Simulation summary

According to GGA-PBEsol, an arsenic-for-sulfur substitution (As(S)) (6-fold site) in a sheet of GeBi2S2Te2 (1 out of 8) has a lattice parameter a of 4.081 Å, an out-of-plane distance between the outermost atoms of 10.48 Å, a mean dopant-site bond length (CN = 6) of 2.962 Å and a relative change in area per atom of -0.473 %.

At the GGA-PBE level, Sb substituting for Si in TiSiC2 (P63mc) (12.5% Sb) shows a lattice parameter a of 3.259 Å, a unit-cell edge length c of 10.59 Å, a mean dopant-site bond length (CN = 4) of 2.128 Å and a ΔV/V (per-atom volumes) of 2.969 %.

At the GGA-PBE level, Mn substituting for Ti (next to 3 S and 3 Se) in Ti3SeS2 (P-6m2) (1 in 12) shows a lattice parameter a of 3.322 Å, a unit-cell edge length c of 9.844 Å, a mean dopant-site bond length (CN = 6) of 2.560 Å and a ΔV/V (per-atom volumes) of 0.206 %.

At the r²SCAN level, an aluminum-for-germanium substitution (Al(Ge)) in GeCS4 (I-4, no. 82) (1 out of 5) shows a lattice parameter a of 5.352 Å, a unit-cell edge length c of 8.232 Å, a mean dopant-site bond length (CN = 4) of 2.273 Å and a ΔV/V (per-atom volumes) of -0.566 %.

At the GGA-PBE level, Ru3LaB2 (P6/mmm, no. 191) shows a lattice parameter a of 5.600 Å and a unit-cell edge length c of 3.030 Å. Experiment gives Ru3LaB2 (P6/mmm) a = 5.605, c = 3.006 Å (diffraction).

According to GGA-PBEsol, a phosphorus-for-germanium substitution (P(Ge)) in zinc-blende Sn0.5Ge0.5 (12.5% P-doped) has a lattice parameter a of 6.112 Å, a mean dopant-site bond length (CN = 4) of 2.649 Å and a ΔV/V (per-atom volumes) of 0.159 %.

At the r²SCAN level, HgMg4ZnS4Se2 (Cm) shows a lattice parameter a of 21.25 Å, a lattice parameter b of 4.067 Å and a unit-cell edge length c of 6.604 Å.

According to GGA-PBEsol, a niobium-for-titanium substitution (Nb(Ti)) (site 1 of 2) in ordered TiSi0.75Ge0.25 (Pmmm, no. 47) (6.25% Nb-doped) has a lattice parameter a of 3.614 Å, a lattice parameter b of 4.281 Å, a unit-cell edge length c of 7.553 Å, a mean dopant-site bond length (CN = 12) of 2.777 Å and a ΔV/V (per-atom volumes) of 0.482 %.

At the GGA-PBEsol level, a carbon-for-nitrogen substitution (C(N)) (site 4 of 4) in Ga2InScN4 (Pm, no. 6) (1 out of 16) shows a lattice parameter a of 5.359 Å, a lattice parameter b of 3.357 Å, a unit-cell edge length c of 5.827 Å, a mean dopant-site bond length (CN = 4) of 2.109 Å and a ΔV/V (per-atom volumes) of 0.753 %.

At the r²SCAN level, PtIr (R-3m, no. 166) shows a lattice parameter a of 2.767 Å and a unit-cell edge length c of 13.39 Å.

At the GGA-PBEsol level, a tin-for-germanium substitution (Sn(Ge)) (site 4 of 5) in Ge5Si9 (R3m, no. 160) (1 out of 15) shows a lattice parameter a of 3.912 Å, a unit-cell edge length c of 67.07 Å, a mean dopant-site bond length (CN = 4) of 2.548 Å and a ΔV/V (per-atom volumes) of 1.143 %.

At the GGA-PBE level, ordered Cd0.2Hg0.8Te (I-4m2, no. 119) shows a lattice parameter a of 4.718 Å, a unit-cell edge length c of 33.04 Å, a ρ of 7.011 g/cm3, an average nearest-neighbor distance of 2.878 Å and a min. internuclear distance of 2.871 Å.